First-principles data

α-tungsten disilicide by HSE06+D3 => cell parameter a 3.161 Å, lattice constant c 7.717 Å; vs experiment: a = 3.213, c = 7.83 Å (alpha, tetragonal MoSi2-type, 100 K, single crystal X-ray diffraction)
BaB$_6$ (barium hexaboride) (Pm$\bar{3}$m, no. 221) by PBE0 => cell parameter a 4.256 Å; vs experiment: a = 4.276 Å
Cu2 O5 S2 Sc2 Sr3 (I4/mmm, no. 139), geometry: r2SCAN by r2SCANh => calculated E$_g$ 3.02 eV; vs experiment: band gap = 3.3 eV (polycrystal, 295 K, diffuse reflectance)
tetragonal thallium indium diselenide (I4/mcm, no. 140) by vdW-DF-cx => modulus of elasticity in shear (isotropic) 16.2 GPa, effective isotropic Young modulus Y 41.4 GPa, aggregate Poisson's ratio 0.278, c$_{11}$ 48.5 GPa, c$_{12}$ 18.4 GPa, c$_{13}$ 18.3 GPa; vs experiment: C11 = 42.11 GPa (single crystal, ultrasonic pulse-echo overlap), C12 = 12.59 GPa (single crystal, ultrasonic pulse-echo overlap), C13 = 8.93 GPa (single crystal, ultrasonic pulse-echo overlap)
Sr (Fm-3m) by optB86b-vdW => K$_0$ 13 GPa; vs experiment: bulk modulus = 11.6 GPa (300 K)
HgCr2Se4 (Fd-3m) by r2SCANh => calculated E$_g$ 0.54 eV; vs experiment: band gap = 0.27 eV (4.2 K, optical absorption edge at liquid helium temperature)
BaZnF$_4$ (barium zinc fluoride) (Cmc2$_1$, no. 36) by optB88-vdW, Reuss's bound, as under hydrostatic pressure => K$_0$ 55 GPa
UB$_4$ (uranium tetraboride) (P4/mbm, no. 127) by RPBE => average volume per atom 10.0 Å3/atom; vs experiment: volume = 9.96 Å³/atom (diffraction)
B9 Ba1 Li1 O15 (R$\bar{3}$c, no. 167), geometry: r2SCAN by HSE06 with spin-orbit coupling => calculated E$_g$ 7.43 eV
cotunnite-type calcium hydride by revPBE+D3 => cell parameter a 5.768 Å, unit-cell parameter b 3.510 Å, lattice constant c 6.662 Å; vs experiment: a = 5.97, b = 3.602, c = 6.834 Å (150 K, diffraction, on the paper's own axes)
HfAu (P4/nmm) by r²SCAN => average volume per atom 19.2 Å3/atom
rhodochrosite (manganese carbonate) (R$\bar{3}$c, no. 167) by r²SCAN => modulus of elasticity in shear (isotropic) 47.3 GPa, effective isotropic Young modulus Y 124 GPa, aggregate Poisson's ratio 0.311, c$_{11}$ 216 GPa, c$_{12}$ 91.4 GPa, c$_{13}$ 73.4 GPa; vs experiment: C11 = 224 GPa (Brillouin scattering), C12 = 93 GPa (Brillouin scattering), C13 = 76 GPa (Brillouin scattering)
Bi1 Eu1 O9 W2 (Pnma, no. 62) by PBE+D3 => spin moment per Eu atom 5.95 μB
1:2 ordered perovskite barium magnesium niobate by r2SCAN0 => average volume per atom 13.5 Å3/atom; vs experiment: volume = 13.65 Å³/atom (diffraction)
Fe1 Ge1 H6 O6 (P1, no. 1) by r2SCAN0 => spin moment per Fe atom 3.55 μB
olivine-type Cd2GeO4 (Pnma) by BLYP => calculated E$_g$ 1.04 eV; vs experiment: band gap = 3.15 eV (powder, photoelectrolysis spectra)
SbSBr (antimony sulfobromide) (Pnma, no. 62) by optB88-vdW => formation enthalpy -0.49 eV atom⁻¹
B2 ScAu by MS2 => formation enthalpy -0.83 eV atom⁻¹; vs experiment: formation enthalpy = -0.789 eV/atom
B1 Pt2 (P6$_3$/mmc, no. 194) by BEEF-vdW => average volume per atom 13.2 Å3/atom
CaZnOS (calcium zinc oxysulfide) (P6$_3$mc, no. 186), geometry: r2SCAN by HSE06 with spin-orbit coupling => calculated E$_g$ 4.02 eV; vs experiment: optical gap = 4.5 eV (the peak of the host exciton's band, not its onset, at 10 K, by luminescence excitation spectroscopy, on a powder)
Br2 La1 S2 Sb1 (P2$_1$/c, no. 14) by vdW-DF2 => average volume per atom 31.7 Å3/atom; vs experiment: volume = 28.48 Å³/atom (diffraction)
alpha-lithium metaborate by HSEsol => calculated E$_g$^dir 7.37 eV; vs experiment: optical gap = 7.56 eV (vacuum-UV transmission cutoff)
KH$_3$Se$_2$O$_6$ (potassium trihydrogen selenite) (Pbcn, no. 60) by vdW-DF-cx => formation enthalpy -1.08 eV atom⁻¹; vs experiment: formation enthalpy = -1329.1 kJ/mol, or -1.1479 eV/atom (polycrystal, 298.15 K, solution calorimetry)
bixbyite yttrium oxide by r²SCAN => cohesive energy per atom 7.22 eV atom⁻¹; vs experiment: cohesive energy = 7.21 eV per atom (with the zero-point motion left in, extrapolated to 0 K, from enthalpies of formation and atomisation)
K$_4$Nb$_6$O$_{17}$ (tetrapotassium hexaniobate) (Pna2$_1$, no. 33) by B3LYP => calculated E$_g$ 4.60 eV; vs experiment: band gap = 3.4 eV (layered structure)
rock-salt lanthanum monoselenide (Fm$\bar{3}$m, no. 225) by vdW-DF3-opt2 => average volume per atom 27.8 Å3/atom; vs experiment: volume = 27.60 Å³/atom (diffraction)
B2 cesium bromide by r2SCAN+rVV10 => formation enthalpy -2.06 eV atom⁻¹; vs experiment: formation enthalpy = -405.8 kJ/mol (298 K)
C1 Re2 (P6$_3$/mmc, no. 194) by MS2 => formation enthalpy 0.00 eV atom⁻¹
B1 sodium iodide by r2SCAN, corrected for spin-orbit coupling => formation enthalpy -1.47 eV atom⁻¹; vs experiment: formation enthalpy = -69.28 kcal/mol (291 K)
Co3O4 (Fd-3m) by MS2 => average volume per atom 9.4 Å3/atom; vs experiment: volume = 9.37 Å³/atom (diffraction)
TbMnO$_3$ (terbium manganite) (Pnma, no. 62) by RPBE (remark: without LO-TO splitting) => highest Γ-point phonon frequency 602 cm^-1; vs experiment: highest zone-centre phonon = 612.2 cm⁻¹ (powder, polarized micro-Raman at room temperature)
LuNi (Pnma) by vdW-DF3-opt2 => average volume per atom 18.2 Å3/atom